Calculations on Pb2MgMoO6 (space group C2/m) with HSE06@PBE yield a calculated band gap Eg of 2.72 eV.

Calculations on HfNbO4 (space group P-4m2) (-3% uniaxial strain along [100]) with WC yield a D(E) averaged from about 0.2 eV below to about 0.2 eV above EF of 0.657 states/eV per atom.

When Al0.5Ga1.5O3 (alloy, monoclinic beta, C2/m) is measured, the band gap is 5.15 eV (film, XPS energy loss onset). Calculations on AlGa3O6 (space group R3) ((0001) biaxial strain, ε = +1.5%) with GGA-PBEsol yield a calculated Eg^dir of 2.808 eV.

Calculations on L12 TaRh3 with GGA-PBE yield a C44 of 188.8 GPa, a ν (Hill average) of 0.257, a speed of sound (longitudinal, polycrystalline) of 5.819 km s⁻¹, a transverse wave speed cT in a polycrystalline solid of 3.330 km s⁻¹ and a Debye temperature from elastic constants of 449.3 K.

Calculations on CaCo2S4 (space group Fd-3m) with WC yield a calculated Eg^dir of 0.872 eV.

With MACE-MPA-0 (machine-learned potential), we obtain for Ba2HfPbO6 (space group P4/mmm) a bulk modulus K of 127 GPa.

With GGA-PBEsol, we obtain for a two-dimensional (2D) nanosheet of aluminum arsenide (AlAs) a conduction band minimum below the vacuum level of 4.18 eV.

With PET-OMat-S (machine-learned potential), we obtain for Si2GeC (space group Cm) (at 4 GPa) a volume of 14.9 Å³ per atom.

Calculations on Cu2MnGeO4 (space group Pc) with PBE+U yield a maximum local spin moment of 4.570 μ_B.

Calculations on ZrTeO4F2 (space group Pmmm) with GGA-PBE yield a ΔEf of -2.00 eV per atom.

With PBE+D3(BJ), we obtain for Al2Se2ClBr (space group Pmm2) ((001) biaxial strain, ε = +2.4%) a calculated band gap Eg of 1.49 eV.

Calculations on KBMo2O8 (space group P-3m1) (P = 1.5 GPa) with GGA-PBEsol (remark: without LO-TO splitting) yield a highest-frequency Γ mode without LO–TO splitting of 1022 1/cm.

Calculations on YSc2InN4 (space group I4/mmm) with GGA-PBE (remark: without LO-TO splitting) yield a highest-frequency Γ mode without LO–TO splitting of 525 1/cm.

With GGA-PBEsol, we obtain for GeMoO5 (space group Pmn21) a first-shell Ge bond distance (max.) of 2.167 Å.

With GGA-PBEsol, we obtain for Cd2SeTe (space group P3m1) ((0001) biaxial strain, ε = +1.5%) a calculated Eg^dir of 0.210 eV.

Calculations on CaIn2 (space group P63/mmc) with GGA-PBEsol yield a D(E) averaged from about 0.2 eV below to about 0.2 eV above EF of 0.169 states/eV per atom.

With GGA-PBEsol, we obtain for InGaAsSb (space group P3m1) (remark: without LO-TO splitting) a highest-frequency Γ mode without LO–TO splitting of 217 1/cm.

Measurements on unstrained Ag2In2GeS6 (Cc) find an optical gap of 2.0 eV (single crystal, 200 K). Calculations on Ag2In2GeS6 (space group Cc) (sheared by +3.38% between the [010] and [001] axes) with HSEsol yield a calculated band gap Eg of 1.84 eV.

With HSEsol, we obtain for a two-dimensional (2D) nanosheet of Sc2Se2Te (strained +2.4% along both in-plane axes) a calculated band gap Eg of 1.97 eV.

With GGA-PBEsol, we obtain for Sr2ScNbO6 (space group C2/c) a ΔEf of -3.22 eV per atom.

Calculations on Ge2SiC (space group R3m) (P = 8 GPa) with MACE-MPA-0 (machine-learned potential) yield a volume of 14.3 Å³ per atom.

With r²SCAN, we obtain for ScIn2GaO6 (space group R3) ((0001) biaxial strain, ε = -2%) a me* of 0.30 m0.

With SevenNet-0 (machine-learned potential), we obtain for Nb4BCP2 (space group P-3m1) a bulk modulus K of 202 GPa.

With LAK, we obtain for HfMoCo4 (space group F-43m) a calculated band gap Eg of 0.00 eV.